First-principles data

rock-salt PbTe (+2.4% strain along [001], no Poisson relaxation) was studied in GW (G₀W₀@PBE), where its calculated band gap equals 1.1 eV. Measurements on unstrained PbTe (rock salt, Fm-3m) find a band gap of 0.32 eV (300 K).
AgGaSSe [Pm, No. 6] was studied in PBE+D3(BJ), where its calculated band gap equals 0.0 eV. As measured, AgGaSSe (alloy, I-42d) has a band gap of 2.33 eV (nanostructure, UV-vis absorption edge extrapolation).
Within DFT-PBE, Mg$_2$PCl [R3m, No. 160] (biaxial ε$_∥$ = -1.2%, (0001) plane) is found to have a calculated band gap of 0.2 eV.
Within DFT-r2SCAN, an atomically thin sheet of zirconium selenide (ZrSe$_2$) is found to have a calculated band gap of 0.9 eV.